Calculated properties

CuSiO3 (space group Pmma, no. 51), biaxially strained by -0.5% in the (001) plane
functional: SevenNet-0+D3(BJ) (machine-learned potential)
remark: not the ground state
cell volume per atom: 11.3 Å³ per atom
lab value: unstrained CuSiO3 (R-3): volume 15.50 Å³/atom (diffraction)

Tl4InP3S3 (space group Pmm2, no. 25)
functional: PET-OMat-S (machine-learned potential)
cell volume per atom: 29.4 Å³ per atom

ordered Sr0.8Ba0.2S (space group I4/mmm, no. 139)
functional: WC
cell volume per atom: 28.0 Å³ per atom

LuAsS2 (space group Cm, no. 8)
functional: DFT-PBEsol
cell volume per atom: 24.8 Å³ per atom

ZrSn3O8 (space group I-42m)
functional: DFT-r2SCAN
cell volume per atom: 11.4 Å³ per atom

LuOH (space group R-3m, no. 166)
functional: DFT-PBEsol
cell volume per atom: 11.5 Å³ per atom

In2NP (space group P3m1), +1.5% biaxial strain in the (0001) plane
functional: vdW-DF3-opt2
cell volume per atom: 20.9 Å³ per atom

WRu2Li (space group Fm-3m, no. 225)
functional: PET-OMAD-S (machine-learned potential)
cell volume per atom: 13.3 Å³ per atom

RuAl2 (space group Fddd, no. 70)
functional: DFT (LDA)
cell volume per atom: 13.4 Å³ per atom

NaBaBiWO6 (space group F-43m, no. 216)
functional: MACE-MPA-0 (machine-learned potential)
cell volume per atom: 15.7 Å³ per atom

ordered BaS0.5Se0.5 (space group R3m, no. 160)
functional: DFT-PBEsol
cell volume per atom: 33.4 Å³ per atom

alpha-Ga2O3 (space group R-3c)
functional: CAM-B3LYP
cell volume per atom: 9.6 Å³ per atom
lab value: Ga2O3 (C2/m): volume 10.44 Å³/atom (273 K, diffraction)